First-principles data

DFT (r2SCAN) gives GeSe₂ (germanium diselenide) [I-42d, tetragonal] (+3% (110) biaxial strain) a theoretical smallest direct gap of 2.195 eV. In the lab, unstrained GeSe2 (P21/c) shows a band gap of 2.5 eV (crystalline).

HISS predicts that Hg3 S2 Se1 [Imm2, orthorhombic] (in the unit cell of Cd₃S₂Se) has a theoretical smallest direct gap of 0.566 eV.

hybrid DFT (HSE06) predicts that S1 Se2 Sr3 [P-3m1, trigonal] has a theoretical smallest direct gap of 3.754 eV.

PBE0 gives InTe (indium monotelluride) [R-3m, rhombohedral] a theoretical smallest direct gap of 1.414 eV. In experiments on InTe (tetragonal TlSe-type, I4/mcm), the band gap is 0.4 eV (77 K, scanning tunnelling spectroscopy).

HSE06+D3 gives MgS (magnesium sulphide) [P4/nmm, tetragonal] a theoretical smallest direct gap of 3.748 eV.

r2SCAN+SOC gives SrCa2Sb2 [P-3m1] (on the lattice of SrCa2As2) a theoretical smallest direct gap of 1.932 eV.

GW (G0W0@HSE06) gives LiBaSb [P63/mmc] a theoretical smallest direct gap of 1.781 eV.

r2SCAN0 predicts that beta-beryllia (+1% [001] uniaxial strain) has a theoretical smallest direct gap of 10.33 eV. In experiments on unstrained BeO (wurtzite, P63mc), the band gap is 10.59 eV.

DFT (r2SCAN) predicts that Cs1 H4 N2 Rb1 [Pm, monoclinic] (in the unit cell of CsKH₄N₂) has a theoretical smallest direct gap of 2.548 eV.

DFT (LDA) gives K1 Li1 S1 [P4/nmm, tetragonal] (in the unit cell of RbLiS) a theoretical smallest direct gap of 2.826 eV.

DFT-PBEsol gives In2 N7 Sc4 Y1 [R3m, rhombohedral] a theoretical smallest direct gap of 1.306 eV.

r2SCANh predicts that Ge1 S2 Se6 Sn3 [P3m1, trigonal] (-1.6% (0001) biaxial strain) has a theoretical smallest direct gap of 1.089 eV.

r2SCAN+rVV10 predicts that RbPbTlBr6 [P312] (-0.75% biaxial strain in the (11-20) plane) has a theoretical smallest direct gap of 1.883 eV.

hybrid DFT (HSE06) predicts that Ag₂WS₄ (silver tungsten sulfide) [I-42m, tetragonal] (+1% [100] uniaxial strain) has a theoretical smallest direct gap of 2.477 eV.

DFT (r2SCAN) predicts that Br2 Ga1 I1 [P6₃/mmc, hexagonal] (-1.5% (11-20) biaxial strain) has a theoretical smallest direct gap of 1.449 eV.

r2SCAN0 predicts that F3 Mo1 Na3 O3 [R3, rhombohedral] (-4.5% (0001) biaxial strain) has a theoretical smallest direct gap of 6.873 eV.

HSE06@PBE gives NaCl-type barium telluride ((110) biaxial strain, ε_∥ = +3%, ε_⊥ = 0) a theoretical smallest direct gap of 2.620 eV.

DFT (r2SCAN) predicts that Ba1 Ca1 Se4 Sr2 [P2/m, monoclinic] (in the unit cell of BaSr₂CaTe₄) has a theoretical smallest direct gap of 2.688 eV.

optB86b-vdW gives Hf1 O8 Ti1 Zr2 [P-42m, tetragonal] (+1% (100) biaxial strain) a theoretical smallest direct gap of 3.407 eV.

DFT (LDA) gives HgZn4Te5 [R3m] (at 0.5 GPa) a theoretical smallest direct gap of 0.491 eV.

PBE0 gives ordered Sn₀.₂₅Si₀.₇₅ [P-4m2, tetragonal] (external pressure of 1 GPa) a theoretical smallest direct gap of 1.722 eV.

hybrid DFT (HSE06) predicts that Mg1 Pb1 Se3 Sn1 [Imm2, orthorhombic] has a theoretical smallest direct gap of 1.271 eV.

DFT (r2SCAN) gives C2 Si1 Ti1 [R3m, rhombohedral] a theoretical smallest direct gap of 1.423 eV.

hybrid DFT (HSE06) gives Ca2 Cd1 O3 [P-3m1, trigonal] a theoretical smallest direct gap of 4.119 eV.

r2SCANh gives B1 Ga3 N3 P1 [P3m1, trigonal] a theoretical smallest direct gap of 1.298 eV.

hybrid DFT (HSE06) predicts that Ba4SSe3 [P4/mmm] (on the lattice of Sr4SSe3) has a theoretical smallest direct gap of 2.427 eV.

CAM-B3LYP+SOC predicts that ordered Cd₀.₆Hg₀.₄Se [R3m, rhombohedral] has a theoretical smallest direct gap of 2.741 eV.

HSE06+D3 predicts that ZrS₃ (zirconium trisulfide) [P2₁/m, monoclinic] (-2% [100] uniaxial strain) has a theoretical smallest direct gap of 2.088 eV, an E_strain of 3.082 meV/atom and a stress along the uniaxial loading direction (positive for tension) of -2.280 GPa. In the lab, unstrained ZrS3 (ZrSe3 type, P21/m) shows a smallest direct gap of 2.57 eV (single crystal, E perpendicular to b, optical absorption).

OFR2 gives Au1 K1 Se1 [Cmcm, orthorhombic] a theoretical smallest direct gap of 2.269 eV.

hybrid DFT (HSE06) gives ordered In₀.₈Al₀.₂P [Imm2, orthorhombic] (in the unit cell of In₄AlAs₅) a theoretical smallest direct gap of 1.160 eV. Measurements on In0.8Al0.2P (P63mc) find a band gap of 1.8 eV (nanostructure, 300 K, broad cathodoluminescence peak assigned to the shell).

hybrid DFT (HSE06) predicts that Cd1 Mg4 S2 Se3 [R3m, rhombohedral] has a theoretical smallest direct gap of 3.151 eV.

HSE06+D3(BJ) predicts that InS (indium monosulfide) [R3m, rhombohedral] ((0001) biaxial strain, ε_∥ = -3.6%, ε_⊥ = 0) has a theoretical smallest direct gap of 2.256 eV. Experiment gives unstrained InS (β, orthorhombic) a smallest direct gap of 2.58 eV.